Simulation summary

* Hf₂NbCN in R3m: PBEsol cell volume per atom 13.5 A^3/atom
* Cs₂SbOF₅ in I4mm: LDA cell volume per atom 19.9 A^3/atom
* Ta-Ni compound TaNi₂ in P6/mmm: PBEsol cell volume per atom 12.7 A^3/atom [lab value: TaNi2 (I4/mmm): volume 13.23 Å³/atom (diffraction)]
* cadmium oxide in R3m, uniaxially strained by -2% along [0001]: HSE06 cell volume per atom 16.2 A^3/atom [lab value: unstrained CdO (Fm-3m): volume 12.95 Å³/atom (diffraction)]
* CuAlSeS in Cm: HSE06 cell volume per atom 20.4 A^3/atom
* YCu2Sn in Fm-3m: PET-MAD-S 1.6 (machine-learned potential) cell volume per atom 18.0 A^3/atom
* W₂CSi in Pmm2: LDA cell volume per atom 12.7 A^3/atom
* cesium lanthanum bismuth telluride Cs₂LaBiTe₄ in P2/m: PET-MAD-S 1.6 (machine-learned potential) cell volume per atom 42.3 A^3/atom
* WSn2 in I4/mcm: PBEsol cell volume per atom 20.4 A^3/atom
* Pd-Cu compound PdCu₃ in R3̄m: PBEsol cell volume per atom 12.2 A^3/atom [lab value: PdCu3 (P4/mmm): volume 12.50 Å³/atom (diffraction)]
* Ta-Ir compound Ta₃Ir₅ in Amm2, at a pressure of 6 GPa: PBEsol cell volume per atom 14.9 A^3/atom
* SnPb2Se3 in P-3m1: HSE06 cell volume per atom 28.7 A^3/atom
* ordered ZnS₀.₄Se₀.₂Te₀.₄ in R3m: MACE-MPA-0+D3(BJ) (machine-learned potential) cell volume per atom 23.6 A^3/atom
* Li-Ag-Zn-In compound LiAgZnIn in F4̄3m: HSE06 cell volume per atom 17.3 A^3/atom
* Sc₆Sn₂SiTe₃ in C2/m, at a pressure of 2 GPa: HSE06 cell volume per atom 24.1 A^3/atom
* rhodium in R3̄m: AM05 cell volume per atom 13.6 A^3/atom [lab value: Rh (Fm-3m): volume 13.75 Å³/atom (diffraction)]
* BaLaZn2Sn2 in P-3m1: r²SCAN cell volume per atom 29.0 A^3/atom
* RbAuSeTe₂ in C2/c: MACE-MPA-0 (machine-learned potential) cell volume per atom 37.2 A^3/atom
* Rh-Pb compound Rh₅Pb in P2/m: r²SCAN cell volume per atom 15.1 A^3/atom
* CoAg₃C₆As₆ in P3̄1m: PET-OMat-S (machine-learned potential) cell volume per atom 24.0 A^3/atom
* BiSBr in P21/m: SCAN+rVV10 cell volume per atom 30.2 A^3/atom [lab value: BiSBr (Pnma): volume 26.00 Å³/atom (diffraction)]
* TaMnIrAl in F-43m, +0.75% uniaxial strain along [111]: r²SCAN cell volume per atom 14.1 A^3/atom
* niobium aluminum carbide Nb₅AlC₂ in P6̄m2: PBEsol cell volume per atom 14.6 A^3/atom
* Mo-V-Ir compound MoVIr₂ in P4/mmm: optB88-vdW cell volume per atom 14.5 A^3/atom
* rubidium potassium palladium bromide RbKPdBr₄ in Pmmm: PBEsol cell volume per atom 34.7 A^3/atom
* MnNiO2 in Cmmm: SevenNet-0 (machine-learned potential) cell volume per atom 10.5 A^3/atom
* Bi₃S₃O₂ in I4/mmm, uniaxially strained by -1.5% along [100]: rVV10 cell volume per atom 21.5 A^3/atom [lab value: unstrained Bi3S3O2 (I4/mmm): volume 20.31 Å³/atom (diffraction)]
* LaAgPt2Al2 in Cccm: PET-OMAD-S (machine-learned potential) cell volume per atom 18.4 A^3/atom
* beta-tungsten monoboride: PBEsol cell volume per atom 10.3 A^3/atom [lab value: WB (I41/amd): volume 10.27 Å³/atom (diffraction)]
* Cd2SnGeAs4 in I-4: LDA cell volume per atom 25.7 A^3/atom
* ordered In₀.₅Al₀.₂₅Ga₀.₂₅As₀.₅Sb₀.₅ in Pm, (001) plane strained biaxially by +3%: PET-OMAD-S (machine-learned potential) cell volume per atom 29.5 A^3/atom
* cadmium rhodium fluoride CdRhF₆ in R3̄: LDA cell volume per atom 11.9 A^3/atom